{"formula": "TiS2", "sg": "P-3m1", "case": "+1% biaxial strain in the (0001) plane", "xc": "GFN1-xTB (tight binding)", "remark": "doubtful: it relaxed to a cell whose proportions differ from the given one's by over 8%", "electronic density of states near the Fermi level (within about 0.2 eV) [states/eV per atom]": 0.398, "⟨vF⟩ [10⁵ m/s]": 0.988, "strain energy [meV atom⁻¹]": 1.514, "mean in-plane stress (negative in compression) [GPa]": 1.219}
{"formula": "Pb2Ge5Si5", "sg": "P3m1", "case": "-1.6% biaxial strain in the (0001) plane", "xc": "LAK", "electronic density of states near the Fermi level (within about 0.4 eV) [states/eV per atom]": 0.084}
{"formula": "ordered Ba₀.₅Ca₀.₅MnO₃", "sg": "P4/mmm, No. 123", "xc": "DFT-LDA", "remark": "not the ground state", "average volume per atom [Å³/atom]": 11}
{"formula": "chalcopyrite ZnGeAs2", "sg": "I-42d", "case": "-0.5% biaxial strain in the (110) plane", "experimental value": "unstrained ZnGeAs2 (I-42d): band gap = 1.15 eV", "xc": "HSE06@PBE", "calculated smallest direct gap [eV]": 0.950}
{"formula": "Sb3AsSe3", "sg": "R3m", "xc": "HSE06 hybrid DFT", "calculated smallest direct gap [eV]": 1.712}
{"formula": "InAuO", "sg": "Cmme", "case": "-2% biaxial strain in the (100) plane", "xc": "DFT (PBEsol)", "length of lattice vector a [Å]": 6.373, "cell parameter along the b axis [Å]": 8.306, "unit cell dimension c [Å]": 4.410, "density ρ [g/cc]": 9.326, "average nearest-neighbor distance [Å]": 2.106, "min. Au–1NN distance [Å]": 2.011}
{"formula": "MnGaAlS₄", "case": "nanosheet, +3% uniaxial strain in its plane, at right angles to a shortest lattice vector", "xc": "MACE-MPA-0 (machine-learned potential)", "strain energy [meV atom⁻¹]": 3.803, "in-plane uniaxial stress (+ tensile, − compressive) [N/m]": 2.293}
{"formula": "Y₂Sc₂GaN₅", "sg": "R3m, No. 160", "case": "-3% biaxial strain in the (0001) plane", "xc": "DFT (PBEsol)", "lattice strain Δd/d0 of the (0001) planes [%]": 1.557}
{"formula": "Cd₃SeTe₂", "sg": "P3m1, No. 156", "xc": "DFT-LDA", "lowest zone-center optical phonon frequency (negative if imaginary) [cm^-1]": 26.61}
{"formula": "SrSc₂PbO₆", "sg": "P4/mmm, No. 123", "case": "at 2 GPa", "xc": "PET-MAD-S 1.6 (machine-learned potential)", "average volume per atom [Å³/atom]": 14}
{"formula": "Mg3In3Si2", "sg": "Pm", "case": "-3.6% biaxial strain in the (001) plane", "xc": "DFT (PBE)", "average volume per atom [Å³/atom]": 22}
{"formula": "MnP", "sg": "P63/mmc", "experimental value": "MnP (Pnma): volume = 12.34 Å³/atom (diffraction)", "xc": "MACE-MPA-0 (machine-learned potential)", "remark": "not the ground state; doubtful: it relaxed to a cell whose proportions differ from the given one's by over 8%", "average volume per atom [Å³/atom]": 11}
{"formula": "BaCdAsF", "sg": "P4/nmm, No. 129", "case": "on the lattice of BaCdSbF", "xc": "DFT (PBEsol)", "effective mass of electrons [m_0]": 0.23}
{"formula": "KNbO3", "sg": "Pm-3m", "case": "+2.4% uniaxial strain along [111]", "experimental value": "unstrained KNbO3 (cubic, Pm-3m): highest zone-centre phonon = 815 cm⁻¹ (1180 K, LO3 mode, IR reflectance)", "xc": "DFT-LDA", "remark": "without LO-TO splitting", "top zone-centre optical mode [cm^-1]": 534}
{"formula": "B20 nickel monosilicide", "case": "-1.5% uniaxial strain along [111]", "experimental value": "unstrained NiSi (Pnma): density = 5.927 g/cm³ (X-ray)", "xc": "DFT (PBE)", "length of lattice vector a [Å]": 4.511, "density ρ [g/cc]": 6.279, "average nearest-neighbor distance [Å]": 2.363, "min. Si–1NN distance [Å]": 2.341, "maximum first-shell bond length around silicon [Å]": 2.453, "average transverse strain [%]": 0.514}
{"formula": "HAlO₂", "case": "nanosheet", "xc": "DFT (PBEsol)", "electron affinity χ [eV]": 1.4}